orthorhombic MgO3Sn [Cmcm] by r2SCAN+D3(BJ) => mean atomic volume 11 Å^3/atom
monoclinic Bi2FLuO4 [C2/m] by SevenNet-l3i5 (machine-learned potential) => mean atomic volume 15 Å^3/atom
rhombohedral CdGaInO6Si [R3] by DFT (PBEsol) => mean atomic volume 11 Å^3/atom
monoclinic GeIn2PbTe2 [Cm], (001) plane strained biaxially by +1% by r2SCAN+rVV10 => mean atomic volume 35 Å^3/atom
tetragonal Hg5S3Te2 [I-4m2] by rVV10 => mean atomic volume 31 Å^3/atom
tetragonal AgCl2Cs by DFT (PBEsol) => mean atomic volume 30 Å^3/atom [measured: AgCl2Cs (Cmcm): volume = 29.84 Å³/atom (diffraction)]
monoclinic Cl4CsK2Tl [P2/m] by DFT (PBEsol) => mean atomic volume 33 Å^3/atom
HfZrTiN3 [P63mc] by DFT (PBEsol) => mean atomic volume 11 Å^3/atom
tetragonal AgAsCu2Te4 [I-42m] by rev-vdW-DF2 => mean atomic volume 29 Å^3/atom
SrCo2Ge2 [I4/mmm] by r2SCAN meta-GGA => mean atomic volume 17 Å^3/atom
monoclinic As2In4NP [Cm] by PET-MAD-S 1.6 (machine-learned potential) => mean atomic volume 24 Å^3/atom
B2 AlRh [Pm-3m], -2% [110] uniaxial strain by DFT (PBEsol) => mean atomic volume 13 Å^3/atom
Sr3CuAg2As3 [R32], at 6 GPa by DFT-LDA => mean atomic volume 21 Å^3/atom
tetragonal CoTi2 [I4/mmm], under 4 GPa pressure by HISS => mean atomic volume 14 Å^3/atom [measured: CoTi2 (Fd-3m) at ambient pressure: volume = 12.70 Å³/atom (diffraction)]
Pd [Fm-3m], -0.75% biaxial strain in the (111) plane by optB86b-vdW => mean atomic volume 15 Å^3/atom [measured: unstrained Pd (Fm-3m): volume = 14.75 Å³/atom (diffraction)]
rhombohedral C4GeHf2Si3 [R3m], under 6 GPa pressure by PET-OMat-S (machine-learned potential) => mean atomic volume 14 Å^3/atom
trigonal MoN5Ta2W2 [P3m1], +0.8% [0001] uniaxial strain by HSE06 hybrid DFT => mean atomic volume 10 Å^3/atom
tetragonal FePd5Pt2 [I4/mmm] by r2SCAN meta-GGA => mean atomic volume 15 Å^3/atom
orthorhombic Hg3S2Te2Zn [Pmm2], (001) plane strained biaxially by +1.2% by r2SCAN+D3(BJ) => mean atomic volume 28 Å^3/atom
HfPt2 [Fmmm] by MACE-MPA-0 (machine-learned potential) => mean atomic volume 18 Å^3/atom
cubic RuSn [Pm-3m] by DFT (PBEsol) => mean atomic volume 16 Å^3/atom
tetragonal BiLaZr [P4/nmm] by MACE-MPA-0 (machine-learned potential) => mean atomic volume 29 Å^3/atom
orthorhombic LaMoN3 [Pmc2_1], +1.6% [010] uniaxial strain by r2SCAN+SOC => mean atomic volume 14 Å^3/atom
tetragonal Cu2FeNi [P4mm] by r2SCAN meta-GGA => mean atomic volume 11 Å^3/atom